At the r2SCAN+rVV10 level, VWSe2Te2 [P3m1] shows a lowest optical phonon at the zone centre (negative if imaginary) of 22.48 cm⁻¹.
Measurements on unstrained SiO2 (hexagonal, P3121) find a band gap of 8.9 eV (direct). At the r2SCAN+D4 level, SiO₂ [No. 72] (-2.4% uniaxial deformation along [100]) shows a calculated band gap of 6.51 eV.
At the PET-MAD-S 1.6 (machine-learned potential) level, CsScS₂ [No. 194] (at p = 6 GPa) shows a volume of 23.5 Å³/atom.
According to r2SCAN, Sr₃InO [No. 221] has a bulk modulus of 42 GPa.
According to HSE06, CuScS₂ [No. 122] (in the CuInS₂ lattice) has a mean distance to the nearest neighbour of 2.389 Å and a mean distance from the Sc site to its 4 nearest neighbours of 2.453 Å.
According to MACE-MPA-0 (machine-learned potential), NbTaCo [No. 74] has a bulk modulus of 203 GPa.
At the r2SCAN+D3(BJ)-ATM level, B₃AsPSb [No. 8] (remark: doubtful: it includes the strain energy of another functional's geometry) shows an energy of mixing from B3As2Sb and B3P2Sb in the Imm2 structure of 3.160 meV/atom.
According to r2SCAN, AuBO₂ [No. 69] (remark: without LO-TO splitting) has a highest zone-center phonon frequency of 1205 cm-1.
According to HISS, Na2BaSiSe4 [I-42m] has a calculated band gap of 3.53 eV.
According to WC, Bi₂InS₄Cl [No. 12] has a volume of 23.1 Å³/atom.
According to HSE06, SrCaAu₂Sb₂ [No. 8] has a volume of 27.6 Å³/atom.
Measurements on WSe2 (P63/mmc) find a formation enthalpy of -185.3 kJ/mol, or -0.6402 eV/atom (298 K). At the PET-OMat-S+D3(BJ) (machine-learned potential) level, Td-WSe₂ shows a formation energy of -0.45 eV/atom.
At the HSE06 level, TiAg3 [P63/mmc] (+1% biaxial strain in the (0001) plane) shows a calculated band gap of 0.00 eV.
At the r2SCAN+D3(BJ) level, Bi₃S₃O₂ [No. 139] (-1.5% uniaxial deformation along [100]) (remark: without LO-TO splitting) shows a highest zone-center phonon frequency of 533 cm-1.
According to GLLB-SC, GeSiC₂ [No. 115] (at p = 5 GPa) has a calculated smallest direct gap of 2.905 eV.
At the WC level, SrCd₃O₄ [No. 221] shows a density of states within about 0.2 eV of the Fermi level of 0.149 states/eV per atom.
According to PBEsol, chalcopyrite MgSnAs₂ [No. 122] has a highest zone-centre vibration of the computed cell of 283.2 cm⁻¹.
According to PBEsol, InAl₄P₃Sb₂ [No. 160] has a lowest optical phonon at the zone centre (negative if imaginary) of 37.38 cm⁻¹, a mean lattice thermal conductivity at 300 K of 17.45 W/(m K), a lattice thermal conductivity across the c axis at 300 K of 21.57 W/(m K) and a mean lattice thermal conductivity at 300 K with a single isotope of each element of 17.57 W/(m K).
According to r2SCAN, In₃BN₂P₂ [No. 115] (+1.5% biaxial strain parallel to (001)) has a density of states within about 0.2 eV of the Fermi level of 0.080 states/eV per atom, an energy relative to the unstrained cell of 3.583 meV/atom and a mean in-plane stress, positive in tension of 2.284 GPa.
At the LDA level, BaSrPt₂Ni₂ [No. 44] (remark: doubtful: it includes the strain energy of another functional's geometry) shows an energy of mixing from SrPtNi and BaPtNi in the Imma structure of 13.13 meV/atom.
At the r2SCAN+D4 level, Cs3KI4 [Cmmm] shows a formation energy of -1.91 eV/atom.
According to MACE-MPA-0 (machine-learned potential), Sc₂NiGa₃ [No. 156] has a shear modulus (Hill average) of 49.27 GPa, a Young's modulus (Hill average) of 123.4 GPa, an elastic constant C11 of 166.6 GPa, an elastic constant C12 of 63.46 GPa, an elastic constant C13 of 55.52 GPa and an elastic constant C33 of 96.54 GPa.
According to PBEsol, La₂SnSi₃Sb₂ [No. 69] has a bulk modulus of 72 GPa.
According to PBEsol, In₂AlAs₂Sb [No. 156] (in the In₂AlP₂Sb lattice) (remark: without LO-TO splitting) has a highest zone-center phonon frequency of 329 cm-1.